Computed values

DFT-PBEsol gives orthorhombic InBaSb in Cmc21 an a of 4.702 Å, a unit-cell edge length b of 8.127 Å, a c of 11.41 Å, a density of 5.697 g/cc, a mean nearest-neighbor separation of 3.133 Å and an avg. distance from In to its 3 NNs of 2.996 Å.
DFT-r2SCAN gives orthorhombic CoMn in Pmma (P = 4 GPa) an a of 3.876 Å, a unit-cell edge length b of 2.402 Å, a c of 4.268 Å, a density of 9.516 g/cc, a mean nearest-neighbor separation of 2.383 Å and a minimum distance from Mn to its nearest neighbors of 2.382 Å.
r2SCAN+D3(BJ) predicts that monoclinic PdPtSe4 in C2/m ((100) in-plane biaxial strain of -1.5%) has an a of 12.07 Å, a unit-cell edge length b of 3.688 Å, a c of 6.387 Å, a density of 8.485 g/cc, a mean nearest-neighbor separation of 2.501 Å and a minimum distance from Pt to its nearest neighbors of 2.497 Å.
Experiment gives Ag2CO3 (P21/m) a = 4.852, b = 9.553, c = 3.255 Å (diffraction structure refinement, on the paper's own axes). Experiment gives Ag2CO3 (P21/m) at ambient pressure a density of 6070 kg/m³. DFT-r2SCAN predicts that monoclinic Ag2CO3 (P = 7.5 GPa) has an a of 2.982 Å, a unit-cell edge length b of 9.460 Å, a c of 4.781 Å, a density of 6.792 g/cc, a mean nearest-neighbor separation of 1.597 Å and a minimum distance from C to its nearest neighbors of 1.276 Å.